crystal & space group & case & functional & remark & computed bandgap [eV] & expt. \\
\hline
L12 Pd3Y & - & (111) surface plane, film 4.7 angstroms in thickness & HSE06 & - & 0.00 & bulk Pd3Y (Pm-3m): band gap = 0 eV (a metal, no gap) \\
tetragonal Ga2Ir4SrGe4 & I-42m & (001) surface plane, film 13.4 angstroms in thickness & HISS & - & 0.00 & - \\
monoclinic Pd7V5 & C2/m & - & LDA & - & 0.00 & - \\
tetragonal MoCaO4 & I4_1/amd & - & HSE06 & - & 5.43 & MoCaO4 (tetragonal scheelite, I41/a): band gap = 4.5 eV (single crystal, optical absorption) \\
orthorhombic IrMo3Nb4 & Pmmm & - & r²SCAN & - & 0.00 & - \\
monoclinic ZrHf4C2N3 & C2/m & (100) surface plane, film 9.3 angstroms in thickness & r²SCAN & - & 0.00 & - \\
orthorhombic Al2NiSc & Cmcm & - & LDA & - & 0.00 & - \\
Sc3ZnGa3Ge2 & P-62m & (10-10) surface, 17.6 Å film & BEEF-vdW & - & 0.00 & - \\
hexagonal Sc4C2SbTe & P-6m2 & - & TM & - & 0.00 & - \\
hexagonal ZrTe2 & P6_3mc & two-dimensional structure, layer number N = 1 & HSE12s & - & 0.00 & - \\
AlMn2Mo & - & slab cut parallel to the (110) plane, film thickness ~8 Å & r²SCAN & doubtful & 0.00 & - \\
rhombohedral Ni3Pt3Ir & R-3 & (10-11) surface plane, film 11.0 angstroms in thickness & HISS & - & 0.00 & - \\
hexagonal SnNi2Sb & P-6m2 & - & PBEsol+DMFT & - & 0.00 & - \\
hexagonal Ga3Pd2NiMg3 & P-62m & - & HSE06 & - & 0.00 & - \\
monoclinic Ni2Co3O8 & C2/m & (100) surface plane, film 4.4 angstroms in thickness & r²SCAN+rVV10 & - & 0.00 & - \\
monoclinic Hf2MnIn2S6 & C2/m & - & PBEsol & - & 0.00 & - \\
orthorhombic Co2TaB4 & Immm & (001) surface plane, film 6.2 angstroms in thickness & HISS & - & 0.00 & - \\
tetragonal Ga2ZnTi5 & I4/mmm & (100) surface plane, film 9.9 angstroms in thickness & HSE06 & - & 0.00 & - \\
tetragonal SnCd3Se4 & I-42m & (100) surface plane, film 12.5 angstroms in thickness & HISS & - & 1.31 & - \\
MoIr5 & C2/m & (010) surface, 3.8 Å film & PBEsol & - & 0.00 & - \\
NbCoTe2 & Cmce & - & HSE06+D3(BJ) & - & 0.00 & - \\
Ti6PtGe2 & P-62m & - & r²SCAN+SOC & - & 0.00 & - \\
rhombohedral LaCa4 & R-3m & (11-20) surface plane, film 3.8 angstroms in thickness & vdW-DF-C09 & - & 0.00 & - \\
orthorhombic MoCrAs2 & Pmc2_1 & (010) surface plane, film 12.5 angstroms in thickness & PBEsol & - & 0.00 & - \\